DFT results

Q: What does GGA-PBEsol give for TiS2 (titanium disulfide) (I-42d) (at a pressure of 1 GPa) (remark: doubtful)?
A: The hole effective mass mh* harmonically averaged over directions is 1.885 m₀.

Q: What does MACE-MPA-0 (machine-learned potential) give for AlGaLa2Se6 (P4/mmm)?
A: The E_f is -1.00 eV per atom.

Task: estimate the rev-vdW-DF2 result for h-boron nitride (-0.8% [0001] uniaxial strain).
Answer: frequency of the lowest Γ-point optical mode (negative values denote imaginary frequencies) 37.22 cm-1

Task: estimate the GGA-PBE result for Al3As3InSb (R3m).
Answer: mean atomic volume 26.6 Å3/atom

Task: estimate the GGA-PBEsol result for cubic GeTe (Fm-3m).
Answer: mean atomic volume 25.8 Å3/atom
Experiment gives it a volume of 26.81 Å³/atom (diffraction).

Task: estimate the rev-vdW-DF2 result for SnSb2Se2Te2 (R3m) (+3% uniaxial strain along [1-100]).
Answer: mean atomic volume 30.0 Å3/atom

Task: estimate the PET-OMat-S (machine-learned potential) result for ordered Sn0.125Si0.375Ge0.5 (Amm2) (+2.4% shear deformation between [100] and [001]).
Answer: E_strain 2.366 meV atom⁻¹ and shear stress τ 1.291 GPa

Q: What does DFT-LDA give for B1 lead telluride (at a pressure of 1.5 GPa)?
A: The calculated smallest direct gap is 0.498 eV.
Measurements on PbTe (rocksalt, Fm-3m) at ambient pressure find a smallest direct gap of 0.32 eV (300 K).

Q: What does rev-vdW-DF2 give for Ge2SbScTe5 (P3m1) ((0001) in-plane biaxial strain of +1.5%, no out-of-plane cell relaxation)?
A: The hole effective mass mh* harmonically averaged over directions is 0.165 m₀, the E_strain is 3.885 meV atom⁻¹ and the direction-averaged in-plane stress σip (positive for tension) is 1.426 GPa.

Q: What does r²SCAN give for Bi3LaO8 (Cm) ((100) in-plane biaxial strain of +1.5%)?
A: The cell parameter a is 15.27 Å, the lattice constant b is 4.205 Å, the unit cell dimension c is 5.694 Å, the calculated density is 8.119 g/cc, the ⟨dNN⟩ is 2.139 Å and the shortest La–neighbor distance in the first coordination shell is 2.467 Å.

Q: What does DFT-LDA give for KI (Fm-3m) (at 1.5 GPa)?
A: The electron effective mass is 0.29 m₀.
Measurements on KI (Fm-3m) at ambient pressure find an electron mass of 0.536 m_e (polaron mass, low temperature, cyclotron resonance).

Q: What does PBE+D3(BJ) give for MoVS4 (P-6m2) (+2% uniaxial strain along [1-100])?
A: The cell parameter a is 3.187 Å, the unit cell dimension c is 11.79 Å, the calculated density is 4.462 g/cc, the ⟨dNN⟩ is 2.370 Å, the shortest V–neighbor distance in the first coordination shell is 2.343 Å and the maximum first-shell V–neighbour separation r_max is 2.359 Å.

Q: What does DFT-LDA give for PtAgNiAl (Pmmm)?
A: The electronic density of states near the Fermi level (within about 0.2 eV) is 0.265 states/eV per atom and the mean magnitude of the group velocity on the Fermi surface is 3.993 10⁵ m/s.

Q: What does Tersoff (force field) give for Ge (germanium)?
A: The mean atomic volume is 22.6 Å3/atom.
Experiment gives it a volume of 22.63 Å³/atom (diffraction).

Q: What does GGA-PBE give for RbAlO2 (rubidium aluminate) (Fd-3m) ((110) in-plane biaxial strain of +3%) (remark: doubtful)?
A: The hole effective mass mh* harmonically averaged over directions is 1.530 m₀ and the E_strain is 16.51 meV atom⁻¹.

Task: estimate the vdW-DF-C09 result for CoFeNiPt (Pmm2) (+0.8% [010] uniaxial strain).
Answer: total magnetic moment per atom 1.36 μB/atom
Measurements on unstrained Fe0.25Co0.25Ni0.25Pt0.25 (alloy, Fm-3m) find a saturation moment per atom of 1.464 μB (magnetization isotherm at 50 K).

Task: estimate the HSEsol result for ordered Ta0.5Nb0.5P (Imm2) (+1.5% [010] uniaxial strain) (remark: doubtful: the step to a band edge, which was taken from another method's bands, may not hold here).
Answer: calculated bandgap energy 0.00 eV

Task: estimate the rVV10 result for 2H-WSe2 (P63/mmc) (-3% biaxial strain in the (0001) plane, other dimensions held).
Answer: E_strain 27.88 meV atom⁻¹ and direction-averaged in-plane stress σip (positive for tension) -7.368 GPa

Q: What does GGA-PBEsol give for Nb3O8V (C222)?
A: The cell parameter a is 5.595 Å, the lattice constant b is 8.653 Å, the unit cell dimension c is 5.592 Å, the calculated density is 5.615 g/cc and the ⟨dNN⟩ is 1.965 Å.

Q: What does GGA-PBE give for Cd2S3SeZn2 (P3m1)?
A: The electron effective mass is 0.12 m₀.

Task: estimate the DFT-LDA result for ordered Ta0.2Nb0.8N (Amm2) ((001) in-plane biaxial strain of +0.8%).
Answer: electronic density of states near the Fermi level (within about 0.2 eV) 0.107 states/eV per atom

Q: What does revPBE give for CoFe3NiPt (P4mm) ((001) in-plane biaxial strain of +1%, no out-of-plane cell relaxation)?
A: The total magnetic moment per atom is 1.85 μB/atom.

Q: What does CHGNet 0.3.0 (machine-learned potential) give for TiWO4 (Cmmm) (+2.4% biaxial strain in the (001) plane) (remark: doubtful: it relaxed to a cell whose proportions differ from the given one's by over 8%)?
A: The E_strain is 4.173 meV atom⁻¹ and the direction-averaged in-plane stress σip (positive for tension) is 3.013 GPa.

Task: estimate the GGA-PBEsol result for a sheet of MoTe2.
Answer: electron affinity 3.74 eV